First-principles data

According to HSE06, BiTaO4 in P-1 has a calculated band gap of 4.12 eV. In experiments on BiTaO4 (P-1), the band gap is 2.77 eV (powder, UV-visible diffuse reflectance).

According to r2SCAN, the sodium vanadium selenide Na3VSe4 in I-43m, no. 217 has a calculated band gap of 0.87 eV.

According to DD-RSH-CAM with spin-orbit coupling, AgZn2BO4 in Pmn2_1, no. 31 has a calculated band gap of 3.66 eV.

According to HSE06, the indium gallium oxide In2Ga4O9 in P-3c1, no. 165 has a calculated band gap of 3.68 eV.

According to HSE06, the barium yttrium protactinium oxide Ba2YPaO6 in Fm-3m, no. 225 has a calculated band gap of 5.54 eV.

At the HSE06+D3 level, the lanthanum scandium indium sulfide LaSc15In16S48 in P1, no. 1 shows a calculated band gap of 2.63 eV.

At the r2SCAN level, intermetallic TiNbFe4 in P-3m1, no. 164 shows a calculated band gap of 0.00 eV.

At the r2SCAN level, the copper tungsten oxide Cu3WO6 in Pa-3, no. 205 shows a calculated band gap of 1.18 eV.